Nb₂Ga₃ intermetallic [Cmcm] by r2SCAN => DOS near EF (about ±0.2 eV) 0.423 states/eV per atom
YScZnIn intermetallic [P4/nmm] by HSE06 => DOS near EF (about ±0.4 eV) 0.485 states/eV per atom
chromium indium telluride (Cr₄InTe₈) [F4̄3m], UUDD spin arrangement by HSE06 => magnetization M 0.00 μB/atom
Co₅Cu₃ intermetallic [R3̄m], under biaxial strain of +1.5% in the (0001) plane by PBEsol+DMFT => maximum long-time d-shell magnetic moment in the paramagnetic phase 1.113 Bohr magnetons, max. instantaneous d moment 1.673 Bohr magnetons, quasi-particle mass in units of the bare band mass 2.706
Ti₂GaC MAX phase by r2SCAN => cell parameter a 3.071 Å, cell length c 13.36 Å, crystal density 5.401 g/cm^3, mean NN distance 2.288 Å, minimum first-shell distance around C 2.110 Å, longest C bond length in the first coordination shell 2.110 Å [observed: a = 3.063, c = 13.312 Å (single crystal, X-ray diffraction)]
PbSiC2 [Pmm2], at 0.5 GPa by r2SCAN+rVV10 => cell parameter a 2.669 Å, cell length b 3.131 Å, cell length c 7.422 Å, crystal density 6.942 g/cm^3, mean NN distance 1.888 Å, minimum first-shell distance around Pb 2.520 Å
zinc mercury selenide (Zn₅HgSe₆) [P1] by AK13 => median of the energy distribution of optical transitions 4.862 eV
CoPt₂ intermetallic [I4/mmm] by MACE-MPA-0 (machine-learned potential) => E_form -0.10 eV per atom
copper iron sulfide (CuFeS₂) [P4̄m2], at the lattice parameters of CuAlS₂ by PBEsol+DMFT => maximum long-time d-shell magnetic moment in the paramagnetic phase 3.024 Bohr magnetons, max. instantaneous d moment 3.191 Bohr magnetons
beta-Cr2N [P-31m] by revTPSS => theoretical bandgap energy 0.00 eV [observed: band gap = 0 eV (metallic, no gap)]
Ga7N3As3Sb [Imm2], +2% uniaxial strain along [100] by r2SCAN => mean atomic volume 18.0 Å³ per atom
IrCo₅ intermetallic [P6̄2m] by PBEsol => cell parameter a 4.343 Å, cell length c 4.053 Å, crystal density 12.21 g/cm^3, mean NN distance 2.482 Å
barium copper silicide (BaCuSi₂) [Cmcm] by HSE06 => theoretical bandgap energy 0.00 eV
MnAl₆Pb₂ intermetallic [P6̄2m] by MACE-MPA-0 (machine-learned potential) (remark: doubtful: it relaxed to a cell whose proportions differ from the given one's by over 8%) => mean atomic volume 19.6 Å³ per atom
wurtzite GaP [P63mc], at 4 GPa by GLLB-SC => theoretical bandgap energy 2.33 eV [observed: GaP (P63mc): band gap = 2.19 eV (nanostructure, film, 10 K, photoluminescence excitation)]
Rh₂Co₈Ni intermetallic [C2/m] by PBEsol => mean atomic volume 11.1 Å³ per atom
cesium palladium mercury chloride (Cs₂PdHg₂Cl₈) [C2/m] by rMS-RPBEl (remark: doubtful: it includes the strain energy of another functional's geometry) => E_form -0.95 eV per atom
ordered InSe₀.₅S₀.₅ [P2₁/m] by HSE06+D3(BJ) => theoretical bandgap energy 1.40 eV
V₄Mo intermetallic [R3̄m] by BLYP => DOS near EF (about ±0.2 eV) 1.399 states/eV per atom
Hf₃S₄Te₂ [P3̄m1] by MS-PBEl => DOS near EF (about ±0.2 eV) 0.233 states/eV per atom
low cristobalite (SiO₂) by MACE-MPA-0+D3(BJ) (machine-learned potential) => energy relative to the P1 phase -53.93 meV atom⁻¹
Ca4TiN4 [P-1], -1% uniaxial strain along [001] by HSE06 => theoretical bandgap energy 2.50 eV
niobium gallium carbide (Nb₄GaC₃) [P6₃/mmc], under biaxial strain of +1.6% in the (0001) plane by OFR2 => DOS near EF (about ±0.4 eV) 0.322 states/eV per atom
FeCo2Rh [I4/mmm] by PBEsol => crystal density 9.985 g/cm^3, mean NN distance 2.523 Å, cell parameter a 3.568 Å, cell length c 7.228 Å, min. NN distance for Rh 2.523 Å
Na2SeS [P63mc] by DSH => theoretical bandgap energy 2.55 eV
tin titanium oxide (Sn₂TiO₄) [P4₂/mbc], +1.5% uniaxial deformation along [110] by DD-RSH-CAM => theoretical bandgap energy 2.34 eV [observed: unstrained Sn2TiO4 (P42/mbc): band gap = 1.5 eV (powder, surface photovoltage spectroscopy)]
ordered SnSe₀.₅Te₀.₅, 2D sheet, under an in-plane biaxial strain of +1% by r2SCAN => effective mass of electrons 0.18 m_e
hexagonal NbB₂ by LDA => DOS near EF (about ±0.2 eV) 0.333 states/eV per atom, mean Fermi speed 8.375 10⁵ m/s
ZnGeO₃ [R3̄] by r2SCAN => crystal density 6.144 g/cm^3, mean NN distance 1.870 Å, cell parameter a 5.026 Å, cell length c 27.58 Å, mean distance between the Ge site and its first-shell neighbors 1.869 Å
rubidium indium bismuth bromide (Rb₂InBiBr₆) [R3] by HSE06 => theoretical min. direct gap 2.264 eV, mh* (harmonic average over directions) 0.262 m_e
CuSO₄ [I4̄] by MACE-MPA-0 (machine-learned potential) (remark: doubtful: it relaxed to a cell whose proportions differ from the given one's by over 8%) => E_form -1.23 eV per atom [observed: CuSO4 (orthorhombic, Pnma): formation enthalpy = -769.9 kJ/mol (298 K)]
MnPd₇ intermetallic [Cmmm] by r2SCAN => DOS near EF (about ±0.2 eV) 0.938 states/eV per atom, spin polarization ratio near the Fermi energy -40.89 %, maximum site-projected spin moment 4.130 Bohr magnetons